DFT results

Compound & Symmetry & Case & Functional & Result & experiment \\
\hline
tetragonal AlB$_2$N$_2$P & I-4m2, No. 119 & +3% [110] uniaxial strain & mBJ & calculated smallest direct gap 2.203 eV & - \\
Al2NP & P3m1 & at 2.5 GPa & hybrid DFT (HSE06) & calculated smallest direct gap 0.337 eV & - \\
Hf2TiS5Se & Cm & - & HSE06+D3(BJ) & calculated smallest direct gap 1.045 eV; hole eff. mass (directional harmonic avg.) 0.499 m_0; G$_{VRH}$ 33.91 GPa; isotropic Young's modulus in the Voigt–Reuss–Hill (VRH) scheme 81.85 GPa; VRH Poisson's ratio 0.207 & - \\
ullmannite-type IrBiSe & - & in the unit cell of IrBiS & DD-PBE0+SOC & calculated smallest direct gap 1.140 eV & - \\
rhombohedral NaGeCl$_3$ & R3c, No. 161 & +2.25% (0001) biaxial strain & DD-r2SCANH & calculated smallest direct gap 6.814 eV & - \\
wurtzite ZnTe & P63mc & - & optB88-vdW & calculated smallest direct gap 1.004 eV & ZnTe (P63mc): band gap 2.3 eV (nanostructure, micro-photoluminescence of single nanowires at room temperature) \\
Ca2Sb2O7 & C2/m & - & evGW0@r2SCAN & calculated smallest direct gap 5.620 eV & - \\
B6N5P & Pmm2 & - & hybrid DFT (HSE06) & calculated smallest direct gap 1.347 eV & - \\